Within GGA-PBEsol, Bi<sub>2</sub>OSe<sub>2</sub> (Cmc2<sub>1</sub>) is found to have a formation energy of -0.64 eV per atom.

MgZn<sub>4</sub>Se<sub>5</sub> (I-4) was studied in DFT-LDA, where its bulk modulus equals 72 GPa.

chalcopyrite zinc tin phosphide (I-42d) ((100) biaxial strain, ε = +1.6%) was studied in r²SCAN, where its calculated E<sub>g</sub>^dir equals 1.051 eV. Measurements on unstrained ZnSnP2 (I-42d) find a band gap of 1.66 eV (298 K, direct).

Within HSE, Pb<sub>2</sub>MgSnTe<sub>4</sub> (R-3m) is found to have an electron effective mass of 0.16 m0.

Within GGA-PBEsol, YCoAl<sub>5</sub> (P4/mmm) is found to have a bulk resistivity at room temperature of 9.8 μΩ-cm.

Within optB88-vdW, AgHTe (P2<sub>1</sub>/m) (remark: without LO-TO splitting) is found to have a highest Γ-point phonon frequency of 1650 cm^-1.

Within r²SCAN, Rb<sub>2</sub>KInBr<sub>4</sub> (P2/m) (ε_[001] = +1%, uniaxial) is found to have a lowest optical phonon frequency at Γ (imaginary shown as negative) of 25.17 cm^-1, a one-third of the trace of the high-frequency dielectric tensor of 2.930 and a zero-frequency electronic refractive index (directional average) of 1.712.

Within rVV10, zirconium disulfide (ZrS<sub>2</sub>) (R-3m) ((0001) biaxial strain, ε = -0.5%) is found to have a cell volume per atom of 23.1 Å³/atom.

B3AlP3As (Amm2) (at 4.5 GPa) was studied in r²SCAN, where its density of electronic states g(E) within roughly 0.2 eV on either side of the Fermi level equals 0.021 states/eV per atom.

Within MACE-MPA-0 (machine-learned potential), FeRh<sub>2</sub>In (P4/mmm) (-4.5% strain along [100], no Poisson relaxation) is found to have an E(ε) − E(0) of 27.84 meV per atom and a stress along the uniaxial loading direction (positive for tension) of -13.74 GPa.

Within N12, MgCu2GeTe4 (I-42m) is found to have a cell volume per atom of 28.0 Å³/atom.

ReMo<sub>3</sub>Se<sub>8</sub> (P-6m2) was studied in r2SCAN+D3(BJ) (remark: without LO-TO splitting), where its highest Γ-point phonon frequency equals 354 cm^-1.

AgCu<sub>8</sub> (I4/mmm) was studied in GGA-PBEsol, where its formation energy equals 0.04 eV per atom.

Within r2SCAN+rVV10, Ca2Ge3 (C2/m) is found to have a density of electronic states g(E) within roughly 0.2 eV on either side of the Fermi level of 0.493 states/eV per atom.

Ti<sub>6</sub>O (P-31m) ((11-20) biaxial strain, ε = +2%) was studied in GFN1-xTB (tight binding), where its lowest optical phonon frequency at Γ (imaginary shown as negative) equals 150.2 cm^-1.

Within HSE, Mg<sub>4</sub>LaZn (P4/mmm) is found to have a calculated energy gap of 0.00 eV.

Within SCAN+rVV10, AlAu (P-3m1) (4/4 superlattice) is found to have a cell volume per atom of 16.6 Å³/atom.

Within rev-vdW-DF2, MgTe (R-3m) (-2% uniaxial strain along [11-20]) is found to have an E(ε) − E(0) of 1.434 meV per atom and a stress along the uniaxial loading direction (positive for tension) of -0.695 GPa.

Within HISS, Ca<sub>2</sub>CuNiGe<sub>2</sub> (P-4m2) is found to have a calculated energy gap of 0.00 eV.

LaSbAs<sub>2</sub>O<sub>8</sub> (I-4) was studied in HSE, where its calculated energy gap equals 4.32 eV.

Tl<sub>2</sub>Ga<sub>3</sub>P<sub>3</sub>S<sub>3</sub> (Pm) was studied in PET-OMAD-S+D3(BJ) (machine-learned potential), where its formation energy equals -0.28 eV per atom.

magnesium silicide (Mg<sub>2</sub>Si) (Fm-3m) ((111) biaxial strain, ε = -1%) was studied in PBEsol+D3(BJ) (remark: without LO-TO splitting), where its highest Γ-point phonon frequency equals 317 cm^-1. Measurements on unstrained Mg2Si (Fm-3m) find a highest zone-centre phonon of 266.9 cm⁻¹ (300 K, infrared-active TO mode).

barium aluminum tantalate (Ba<sub>2</sub>AlTaO<sub>6</sub>) (Fm-3m) (pressure: 10 GPa) was studied in r²SCAN, where its cell volume per atom equals 12.1 Å³/atom.

CaCdAsCl (R-3m) (with the lattice vectors of CaZnAsCl) was studied in r2SCAN+D3(BJ) (remark: without LO-TO splitting), where its highest Γ-point phonon frequency equals 283 cm^-1.